HSE06 predicts that MoV2O8 (Pmmn) has a calculated energy gap of 2.3 eV. PBEsol predicts that NaCa3Ni2Co2N4 (Cmm2) has a max. atomic moment of 0.96 μ_B, a magnetization of 0.00 T, a magnitude of the spin polarization at the Fermi level of 0.00 % and an energy of the lowest non-ferromagnetic order relative to the ferromagnetic state of -46 meV per magnetic atom. a learned potential, on a structure that the potential relaxed and DFT didn't gives Zr2Co2NiCuAl2 (P-4m2) a volume after relaxation with a machine-learning interatomic potential instead of DFT of 14.20 Å3/atom, a MLIP formation energy (MLIP-relaxed structure, no DFT relaxation) of -0.488 eV/atom and a MLIP energy above competing phases (MLIP-relaxed structure, no DFT relaxation) of 23 meV/atom. HSE06 gives BaAlBO3F2 (P63/m) a calculated energy gap of 8.3 eV. Experimentally, BaAlBO3F2 (P-62c) has an optical gap of 7.52 eV (UV absorption edge).